First-principles data

r2SCAN+rVV10 run on epsilon-Ag3Sn (Pmmn), (100) surface, 4.9 Å film (remark: doubtful: it includes the strain energy of another functional's geometry) finished: surface energy = 0.9 J m-2
DFT (PBEsol) run on La3SiI5 (P-1), (001) surface, 9.1 Å film finished: IP = 3.9 eV
DFT-LDA run on In₂SeS (R3m), free-standing 2D crystal, 1 layer finished: calculated band-gap energy = 1.6 eV
DFT (PBEsol) run on W₂MoTeS₃Se₂, free-standing 2D crystal (remark: doubtful) finished: electron effective mass m* = 0.62 m_e
mBJ run on In₃P₂As (P3m1), neutral arsenic vacancy, 24-atom cell (remark: doubtful: the moment doesn't fit the electron count, so bands are partly filled on this k-mesh) finished: total magnetic moment per cell = 0.775 Bohr magnetons, maximum site-projected spin moment = 0.099 Bohr magnetons
HSE06@PBE run on Ga₂TeSe (P6₃mc), free-standing 2D crystal, 2 layers finished: calculated lowest direct bandgap = 1.595 eV; vs observed: GaTe0.5Se0.5 (alloy, monoclinic, C2/m): band gap 1.8 eV (nanostructure, photoluminescence)
r2SCAN meta-GGA run on Ti₅Ge₃ (P6₃/mcm) finished: density of states N(E) averaged over approximately EF ± 0.4 eV = 0.647 states/eV per atom
DFT (PBE) run on Fe₂GaAs (P2₁), (100) face, 13.6 Å film (remark: doubtful) finished: electron work function = 4.4 eV
PET-OMat-S+D3(BJ) (machine-learned potential) run on In₂PSb (P3m1) finished: elastic modulus C44 = 15.05 GPa, Voigt-Reuss-Hill Poisson ratio ν_VRH = 0.331, empirically estimated Vickers hardness = 2.847 GPa, longitudinal sound velocity vl (polycrystalline) = 3.768 km/s, speed of sound (shear waves, polycrystal) = 1.895 km/s, elastic Debye temperature θD = 203.1 K
DFT (PBE) run on TaNbN2 (P-6m2), neutral Ta vacancy, 32-atom cell, from the pure elements finished: energy of formation = 3.5 eV
DFT (PBE) run on FeCoB2 (Pmc21), (010) surface, 7.9 Å film finished: density of states N(E) averaged over approximately EF ± 0.2 eV = 0.753 states/eV per atom, spin polarization around the Fermi energy = -46.75 %, maximum site-projected spin moment = 2.226 Bohr magnetons
DFT (PBEsol) run on Ga₂AlAs₃ (P3m1), tellurium dopant on an arsenic site (next to 3 Al and 1 Ga), 1 in 12 (remark: doubtful) finished: substitution energy E_sub = 0.9 eV
DFT (PBEsol) run on HfNiSi₂ (Pmn2₁), (100) face, 3.8 Å film finished: density of states N(E) averaged over approximately EF ± 0.2 eV = 0.413 states/eV per atom
DFT-LDA run on dibarium stannate (Ba₂SnO₄), film with its surfaces parallel to the (001) planes, about 13 Å thick finished: electron affinity χ = 1.4 eV
DFT (PBEsol) run on Li₂TaNbO₆ (R3), neutral tantalum vacancy, 40-atom cell, from the pure elements finished: energy of formation = 18.0 eV
DFT (PBE) run on Ba₂PdO₃, film with its surfaces parallel to the (100) planes, about 10 Å thick finished: density of states N(E) averaged over approximately EF ± 0.2 eV = 0.323 states/eV per atom